Calculated properties

Hf2S (P-3m1)
functional: DFT-r2SCAN
remark: metallic, and in good metals electrons carry most of the heat
Wiedemann–Franz estimate of κe at room temperature: 32 W/(m·K)
bulk/shear modulus ratio: 2.08
longitudinal elastic wave velocity (vl): 4.52 km s⁻¹
speed of sound (transverse waves): 2.45 km s⁻¹
mean sound speed: 2.73 km s⁻¹
θ_Debye: 303 K
theoretical minimum κL: 0.73 W/(m·K)

BaAl2Ge2 (I4/mmm)
functional: DFT-r2SCAN
remark: metallic, and in good metals electrons carry most of the heat
Wiedemann–Franz estimate of κe at room temperature: 8.7 W/(m·K)
bulk/shear modulus ratio: 2.16
longitudinal elastic wave velocity (vl): 4.20 km s⁻¹
speed of sound (transverse waves): 2.25 km s⁻¹
mean sound speed: 2.51 km s⁻¹
θ_Debye: 260 K
theoretical minimum κL: 0.58 W/(m·K)

HfPt6Ga (P4/mmm)
functional: DFT-r2SCAN
remark: metallic, and in good metals electrons carry most of the heat
Wiedemann–Franz estimate of κe at room temperature: 24 W/(m·K)
bulk/shear modulus ratio: 2.78
longitudinal elastic wave velocity (vl): 4.34 km s⁻¹
speed of sound (transverse waves): 2.14 km s⁻¹
mean sound speed: 2.40 km s⁻¹
θ_Debye: 286 K
theoretical minimum κL: 0.77 W/(m·K)

half-Heusler MgNiSb (F-43m)
functional: DFT-r2SCAN
remark: metallic, and in good metals electrons carry most of the heat
Wiedemann–Franz estimate of κe at room temperature: 85 W/(m·K)
bulk/shear modulus ratio: 1.89
longitudinal elastic wave velocity (vl): 5.06 km s⁻¹
speed of sound (transverse waves): 2.82 km s⁻¹
mean sound speed: 3.14 km s⁻¹
θ_Debye: 355 K
theoretical minimum κL: 0.86 W/(m·K)

Sc2SbSe (P4/mmm)
functional: DFT-r2SCAN
remark: metallic, and in good metals electrons carry most of the heat
Wiedemann–Franz estimate of κe at room temperature: 21 W/(m·K)
bulk/shear modulus ratio: 1.62
longitudinal elastic wave velocity (vl): 5.18 km s⁻¹
speed of sound (transverse waves): 3.01 km s⁻¹
mean sound speed: 3.34 km s⁻¹
θ_Debye: 349 K
theoretical minimum κL: 0.77 W/(m·K)

NdIrSi3 (I4mm)
functional: DFT-r2SCAN
remark: metallic, and in good metals electrons carry most of the heat
Wiedemann–Franz estimate of κe at room temperature: 26 W/(m·K)
bulk/shear modulus ratio: 1.93
longitudinal elastic wave velocity (vl): 5.37 km s⁻¹
speed of sound (transverse waves): 2.98 km s⁻¹
mean sound speed: 3.32 km s⁻¹
θ_Debye: 379 K
theoretical minimum κL: 0.93 W/(m·K)

Hf2NbTe2 (I4/mmm)
functional: r2SCAN+rVV10
remark: metallic, and in good metals electrons carry most of the heat
charge-carrier thermal conductivity LσT at room temperature calculated with r²SCAN: 19 W/(m·K)
bulk/shear modulus ratio: 1.53
longitudinal elastic wave velocity (vl): 3.36 km s⁻¹
speed of sound (transverse waves): 1.99 km s⁻¹
mean sound speed: 2.20 km s⁻¹
θ_Debye: 227 K
theoretical minimum κL: 0.49 W/(m·K)

TiIrPtZn (I-4m2)
functional: DFT-r2SCAN
remark: metallic, and in good metals electrons carry most of the heat
Wiedemann–Franz estimate of κe at room temperature: 73 W/(m·K)
bulk/shear modulus ratio: 2.40
longitudinal elastic wave velocity (vl): 4.98 km s⁻¹
speed of sound (transverse waves): 2.58 km s⁻¹
mean sound speed: 2.88 km s⁻¹
θ_Debye: 353 K
theoretical minimum κL: 0.95 W/(m·K)

Pd5SnAs (P4/mmm)
functional: DFT-r2SCAN
remark: metallic, and in good metals electrons carry most of the heat
Wiedemann–Franz estimate of κe at room temperature: 33 W/(m·K)
bulk/shear modulus ratio: 3.99
longitudinal elastic wave velocity (vl): 4.49 km s⁻¹
speed of sound (transverse waves): 1.95 km s⁻¹
mean sound speed: 2.20 km s⁻¹
θ_Debye: 258 K
theoretical minimum κL: 0.73 W/(m·K)

Ca2VIr3 (P63/mmc)
functional: DFT-r2SCAN
remark: metallic, and in good metals electrons carry most of the heat
Wiedemann–Franz estimate of κe at room temperature: 21 W/(m·K)
bulk/shear modulus ratio: 2.65
longitudinal elastic wave velocity (vl): 4.63 km s⁻¹
speed of sound (transverse waves): 2.32 km s⁻¹
mean sound speed: 2.60 km s⁻¹
θ_Debye: 298 K
theoretical minimum κL: 0.76 W/(m·K)

Zr2Ni4ZnAl (P-3m1)
functional: DFT-r2SCAN
remark: metallic, and in good metals electrons carry most of the heat
Wiedemann–Franz estimate of κe at room temperature: 29 W/(m·K)
bulk/shear modulus ratio: 2.67
longitudinal elastic wave velocity (vl): 5.69 km s⁻¹
speed of sound (transverse waves): 2.85 km s⁻¹
mean sound speed: 3.19 km s⁻¹
θ_Debye: 391 K
theoretical minimum κL: 1.1 W/(m·K)

SrPtZnAl2 (I4mm)
functional: DFT-r2SCAN
remark: metallic, and in good metals electrons carry most of the heat
Wiedemann–Franz estimate of κe at room temperature: 38 W/(m·K)
bulk/shear modulus ratio: 2.19
longitudinal elastic wave velocity (vl): 4.29 km s⁻¹
speed of sound (transverse waves): 2.29 km s⁻¹
mean sound speed: 2.56 km s⁻¹
θ_Debye: 279 K
theoretical minimum κL: 0.66 W/(m·K)

SrHfPd2 (P4/mmm)
functional: DFT-r2SCAN
remark: metallic, and in good metals electrons carry most of the heat
Wiedemann–Franz estimate of κe at room temperature: 46 W/(m·K)
bulk/shear modulus ratio: 2.50
longitudinal elastic wave velocity (vl): 3.71 km s⁻¹
speed of sound (transverse waves): 1.89 km s⁻¹
mean sound speed: 2.12 km s⁻¹
θ_Debye: 227 K
theoretical minimum κL: 0.54 W/(m·K)

Nb2S (P4/nmm)
functional: r2SCAN+rVV10
remark: metallic, and in good metals electrons carry most of the heat
charge-carrier thermal conductivity LσT at room temperature calculated with r²SCAN: 11 W/(m·K)
bulk/shear modulus ratio: 1.66
longitudinal elastic wave velocity (vl): 5.08 km s⁻¹
speed of sound (transverse waves): 2.94 km s⁻¹
mean sound speed: 3.26 km s⁻¹
θ_Debye: 376 K
theoretical minimum κL: 0.92 W/(m·K)

MnRhBi3 (Cmmm)
functional: r2SCAN+rVV10
remark: metallic, and in good metals electrons carry most of the heat
electronic contribution to the thermal conductivity (WF law, PBEsol, 300 K): 7.6 W/(m·K)
bulk/shear modulus ratio: 3.72
longitudinal elastic wave velocity (vl): 2.46 km s⁻¹
speed of sound (transverse waves): 1.10 km s⁻¹
mean sound speed: 1.24 km s⁻¹
θ_Debye: 126 K
theoretical minimum κL: 0.30 W/(m·K)
experiment: Debye temperature = 107 K (orthorhombic layered, calorimetric, low-temperature heat capacity)

CaAuSn (Imm2)
functional: DFT-r2SCAN
remark: metallic, and in good metals electrons carry most of the heat
Wiedemann–Franz estimate of κe at room temperature: 21 W/(m·K)
bulk/shear modulus ratio: 1.85
longitudinal elastic wave velocity (vl): 3.63 km s⁻¹
speed of sound (transverse waves): 2.03 km s⁻¹
mean sound speed: 2.26 km s⁻¹
θ_Debye: 233 K
theoretical minimum κL: 0.51 W/(m·K)

VMo3 (Immm)
functional: DFT-r2SCAN
remark: metallic, and in good metals electrons carry most of the heat
Wiedemann–Franz estimate of κe at room temperature: 150 W/(m·K)
bulk/shear modulus ratio: 2.28
longitudinal elastic wave velocity (vl): 6.57 km s⁻¹
speed of sound (transverse waves): 3.46 km s⁻¹
mean sound speed: 3.86 km s⁻¹
θ_Debye: 467 K
theoretical minimum κL: 1.2 W/(m·K)

LaAg3Al2 (Cmmm)
functional: DFT-r2SCAN
remark: metallic, and in good metals electrons carry most of the heat
Wiedemann–Franz estimate of κe at room temperature: 41 W/(m·K)
bulk/shear modulus ratio: 2.02
longitudinal elastic wave velocity (vl): 4.60 km s⁻¹
speed of sound (transverse waves): 2.51 km s⁻¹
mean sound speed: 2.80 km s⁻¹
θ_Debye: 306 K
theoretical minimum κL: 0.72 W/(m·K)

Ti3VGa2C2 (P3m1)
functional: DFT-r2SCAN
remark: metallic, and in good metals electrons carry most of the heat
Wiedemann–Franz estimate of κe at room temperature: 23 W/(m·K)
bulk/shear modulus ratio: 1.36
longitudinal elastic wave velocity (vl): 7.42 km s⁻¹
speed of sound (transverse waves): 4.52 km s⁻¹
mean sound speed: 5.00 km s⁻¹
θ_Debye: 631 K
theoretical minimum κL: 1.6 W/(m·K)

NbV2C (Cmcm)
functional: DFT-r2SCAN
remark: metallic, and in good metals electrons carry most of the heat
Wiedemann–Franz estimate of κe at room temperature: 45 W/(m·K)
bulk/shear modulus ratio: 1.68
longitudinal elastic wave velocity (vl): 7.97 km s⁻¹
speed of sound (transverse waves): 4.59 km s⁻¹
mean sound speed: 5.10 km s⁻¹
θ_Debye: 666 K
theoretical minimum κL: 1.8 W/(m·K)

FeCo5Ga4 (P4/mmm)
functional: DFT-r2SCAN
remark: metallic, and in good metals electrons carry most of the heat
electronic contribution to the thermal conductivity (WF law, PBEsol, 300 K): 56 W/(m·K)
bulk/shear modulus ratio: 1.93
longitudinal elastic wave velocity (vl): 5.92 km s⁻¹
speed of sound (transverse waves): 3.27 km s⁻¹
mean sound speed: 3.65 km s⁻¹
θ_Debye: 479 K
theoretical minimum κL: 1.4 W/(m·K)

Pd6AlSe2 (I4mm)
functional: DFT-r2SCAN
remark: metallic, and in good metals electrons carry most of the heat
Wiedemann–Franz estimate of κe at room temperature: 9.2 W/(m·K)
bulk/shear modulus ratio: 3.81
longitudinal elastic wave velocity (vl): 4.23 km s⁻¹
speed of sound (transverse waves): 1.86 km s⁻¹
mean sound speed: 2.11 km s⁻¹
θ_Debye: 244 K
theoretical minimum κL: 0.67 W/(m·K)

TiCoPtZn (F-43m)
functional: DFT-r2SCAN
remark: metallic, and in good metals electrons carry most of the heat
electronic contribution to the thermal conductivity (WF law, PBEsol, 300 K): 19 W/(m·K)
bulk/shear modulus ratio: 2.50
longitudinal elastic wave velocity (vl): 5.04 km s⁻¹
speed of sound (transverse waves): 2.57 km s⁻¹
mean sound speed: 2.88 km s⁻¹
θ_Debye: 359 K
theoretical minimum κL: 0.99 W/(m·K)

Y2ZnAl (Fm-3m)
functional: DFT-r2SCAN
remark: metallic, and in good metals electrons carry most of the heat
Wiedemann–Franz estimate of κe at room temperature: 24 W/(m·K)
bulk/shear modulus ratio: 1.49
longitudinal elastic wave velocity (vl): 5.09 km s⁻¹
speed of sound (transverse waves): 3.03 km s⁻¹
mean sound speed: 3.35 km s⁻¹
θ_Debye: 350 K
theoretical minimum κL: 0.76 W/(m·K)